copper diphosphide (P2_1/c) (+2.4% uniaxial strain along [010]) was studied in r2SCAN meta-GGA (remark: without LO-TO splitting), where its top zone-centre optical mode equals 485 1/cm. Measurements on CuP2 (monoclinic, P21/c) find a highest zone-centre phonon of 496 cm⁻¹ (film, 300 K, Raman).
Within DFT (PBEsol), Li4PCl (R-3m) (-4.5% biaxial strain in the (0001) plane) is found to have a mean atomic volume of 16.5 Å³ per atom.
Within DFT (PBE), Ag3NbS4 (P-43m) is found to have an elastic modulus C44 of 8.23 GPa, a Voigt-Reuss-Hill Poisson ratio ν_VRH of 0.279, a longitudinal acoustic velocity (polycrystalline average) of 3.155 km/s, a polycrystalline transverse sound velocity of 1.746 km/s and a Debye temperature Θ_D from the average sound velocity of 190.3 K.
NiMo3 (P2/m) was studied in MACE-MPA-0 (machine-learned potential), where its formation enthalpy equals 0.12 eV per atom.
Mn5NiSnGe (Amm2) (-1% uniaxial strain along [001]) was studied in DFT (PBE), where its a-axis length equals 4.217 Å, its unit cell dimension b equals 5.350 Å, its lattice parameter c equals 9.123 Å, its ρ equals 8.466 g/cm³, its average nearest-neighbour interatomic distance equals 2.508 Å and its minimum distance from Ni to its nearest neighbors equals 2.509 Å.
Within BLYP, titanium orthosilicate (P-3m1) is found to have an electron effective mass of 1.21 m₀.
AlBP2 (P-3m1) was studied in DFT-LDA (remark: doubtful: it includes the strain energy of another functional's geometry), where its formation enthalpy equals 0.03 eV per atom.
TaWC2 (R-3m) (+0.8% uniaxial strain along [1-100]) was studied in DFT (PBEsol), where its mean atomic volume equals 10.6 Å³ per atom.
Within r2SCAN meta-GGA, Ge3STe2 (I4/mmm) is found to have a formation enthalpy of 0.01 eV per atom.
Ba2ZrPbO6 (I4/m) was studied in HSE06 hybrid DFT, where its calculated lowest direct bandgap equals 3.683 eV.
Cd4Se3Te (P3m1) was studied in SevenNet-l3i5 (machine-learned potential), where its elastic modulus C44 equals 11.04 GPa, its Voigt-Reuss-Hill Poisson ratio ν_VRH equals 0.361, its longitudinal acoustic velocity (polycrystalline average) equals 3.251 km/s, its polycrystalline transverse sound velocity equals 1.516 km/s and its Debye temperature Θ_D from the average sound velocity equals 160.9 K.
A sheet of PbCl2 (+1% uniaxial strain along a shortest lattice vector) was studied in RPBE, where its ionization energy equals 7.36 eV.
A free-standing 2D crystal of gallium(II) sulfide was studied in r2SCAN+D3(BJ), where its calculated lowest direct bandgap equals 3.259 eV.
NaCr4F13 (I-4) was studied in PBE+U, where its net spin moment equals 0.00 μ_B/atom.
iron diantimonide (I4/mcm) (+1% uniaxial strain along [001], other dimensions held) was studied in MACE-MPA-0 (machine-learned potential), where its elastic strain energy equals 0.832 meV per atom and its uniaxial stress (tension positive) equals 1.329 GPa.
Within SCAN, BaFe2NbO6 (R3) is found to have a net spin moment of 0.00 μ_B/atom.
Ta3NbC4 (C2/m) was studied in DFT (PBE), where its formation enthalpy equals -0.64 eV per atom.
Within DFT (PBE), Au2In6Sn (P-3m1) (P3m1 order with 33% unlike pairs) (remark: doubtful) is found to have an electronic DOS in a window of about ±0.4 eV centered on the Fermi energy of 0.345 states/eV per atom.
Within r2SCAN+rVV10, BiSbSeTe2 (P1) (+2.25% shear strain between [100] and [001]) is found to have a calculated bandgap energy of 0.36 eV.
A free-standing 2D crystal of WMoS4 (-1.5% uniaxial strain along a shortest lattice vector) was studied in DFT (PBEsol) (remark: doubtful), where its electron effective mass equals 0.49 m₀.
SnPbS2 (Pmn2_1) was studied in DFT (PBE), where its calculated bandgap energy equals 0.98 eV. As measured, SnPbS2 (Pnma) has an optical gap of 1.05 eV.
Pb3C2Ge (P3m1) (at 6 GPa) was studied in DFT (PBE), where its calculated bandgap energy equals 0.00 eV.
indium arsenide (P4/mmm) was studied in MACE-MPA-0 (machine-learned potential), where its formation enthalpy equals 0.15 eV per atom. Measurements on InAs (F-43m) find a formation enthalpy of -58.6 kJ/mol (298 K).
Within Stillinger-Weber (force field), zincblende zinc sulfide (F-43m) (+1.6% uniaxial strain along [001]) is found to have a mean atomic volume of 19.8 Å³ per atom. Measurements on unstrained ZnS (F-43m) find a volume of 19.78 Å³/atom (diffraction).